Calculated properties

## SrMgS2 (P4/mmm, tetragonal)
PBE0@PBE results
theoretical smallest direct gap: 3.223 eV

## ScGaAl2O6 (R3, rhombohedral)
GW (G0W0 from PBE) results
theoretical smallest direct gap: 6.234 eV

## argutite (germanium dioxide), +2.4% biaxial strain parallel to (001), zero out-of-plane strain
PBEsol results
theoretical smallest direct gap: 1.133 eV
experiment: unstrained GeO2 (rutile, P42/mnm): band gap 4.68 eV (10 K, optical absorption)

## K3PS2Se2 (Fmm2)
HSE03 results
theoretical smallest direct gap: 2.971 eV

## ordered Ge1.5Si1.5N4 (C2, monoclinic), +2.4% uniaxial deformation along [100]
PBE results
theoretical smallest direct gap: 2.723 eV

## Pb2SnTiO6 (P4/mmm)
PBE results
theoretical smallest direct gap: 1.853 eV

## titanium dioxide (TiO2) (Pnma, orthorhombic)
revTPSS results
theoretical smallest direct gap: 3.411 eV
experiment: TiO2 (anatase, I41/amd): smallest direct gap 3.98 eV (experiment quoted from earlier work)

## cubic CsPbBr3 (Pm-3m), +5.4% shear strain between [110] and [001]
GW (G0W0 from PBE) results
theoretical smallest direct gap: 2.409 eV

## Ge5Si (P3m1, trigonal), under 0.5 GPa pressure
PBE0 results
theoretical smallest direct gap: 1.774 eV

## ordered BaS0.5Te0.5 (R-3m, rhombohedral)
PBEsol results
theoretical smallest direct gap: 1.742 eV

## Pb2AsNbO6 (Amm2), on the lattice of Pb2SbNbO6
HSE06@PBE results
theoretical smallest direct gap: 3.580 eV

## ordered In0.5Al0.5Sb (Cm, monoclinic), (010)-plane biaxial strain: -0.75%
HSE06@PBE results
theoretical smallest direct gap: 1.074 eV

## ordered SnS1.5Se0.5, 2D sheet
HSE06@PBE results
theoretical smallest direct gap: 1.891 eV

## Sn2PtS5Se (P3m1, trigonal), -0.5% uniaxial deformation along [0001]
PBE+D3(BJ) results
theoretical smallest direct gap: 1.292 eV

## ordered In0.4Al0.6As0.2Sb0.8 (Imm2, orthorhombic), with the lattice vectors of Ga2Al3AsSb4
PBE results
theoretical smallest direct gap: 0.703 eV

## tin nitride (Sn3N4) (I-43d, cubic)
HSE06@PBE results
theoretical smallest direct gap: 1.042 eV
experiment: Sn3N4 (Fd-3m): band gap 1.6 eV (powder, soft X-ray absorption and emission spectroscopy)

## ordered In1.5Ga0.5O3 (R32, rhombohedral), (10-10)-plane biaxial strain: +1.5%
PBEsol results
theoretical smallest direct gap: 1.249 eV

## Lu4Ti3O12 (R-3, rhombohedral)
HSEsol results
theoretical smallest direct gap: 4.149 eV

## calcite calcium carbonate, under 4 GPa pressure
PBE0@PBE results
theoretical smallest direct gap: 8.185 eV

## ordered Hf0.4Zr0.6O2 (R-3m, rhombohedral), under uniaxial strain of -3% in the [0001] direction, other dimensions fixed
PBE results
theoretical smallest direct gap: 3.774 eV

## CsAuBr2Cl (Cm, monoclinic), sheared by +3.38% between the [100] and [010] axes
HSEsol results
remark: doubtful: the step to a band edge, which was taken from another method's bands, may not hold here
theoretical smallest direct gap: 0.657 eV

## zinc indium sulfide (ZnIn2S4) (I-4, tetragonal)
HSE06@PBE results
theoretical smallest direct gap: 2.574 eV
experiment: ZnIn2S4 (hexagonal, P63mc): band gap 2.4 eV (powder, UV-vis diffuse reflectance)

## In2GaAs3 (I-4m2, tetragonal)
HSEsol results
theoretical smallest direct gap: 0.518 eV

## BaSi6N8 (Imm2, orthorhombic)
GLLB-SC results
theoretical smallest direct gap: 6.027 eV

## CdZnP2S6 (C2), -2% biaxial strain in the (001) plane
HSE06@PBE results
theoretical smallest direct gap: 3.645 eV

## ordered Mg0.5Zn0.5SiO3 (R3, rhombohedral)
LDA results
theoretical smallest direct gap: 5.000 eV

## arsenic telluride (As2Te3), 2D sheet
LDA results
theoretical smallest direct gap: 0.876 eV

## YInTe2Cl2, sheet
PBEsol results
theoretical smallest direct gap: 1.821 eV

## WMo3S8 (Imm2)
GLLB-SC results
theoretical smallest direct gap: 1.867 eV

## Pb2ZrSnO6 (Fm-3m, cubic), with the lattice vectors of Ba2ZrSnO6
HSE06@PBE results
theoretical smallest direct gap: 3.666 eV

## GaAl2F9 (P4/mmm, tetragonal)
HSE06@PBE results
theoretical smallest direct gap: 8.741 eV

## ordered CsPbCl1.5Br1.5 (Pmmm, orthorhombic), under uniaxial strain of +2.4% in the [010] direction, other dimensions fixed
HSE06@PBE results
theoretical smallest direct gap: 2.097 eV
experiment: unstrained CsPbCl1.5Br1.5 (alloy, Pnma): band gap 2.72 eV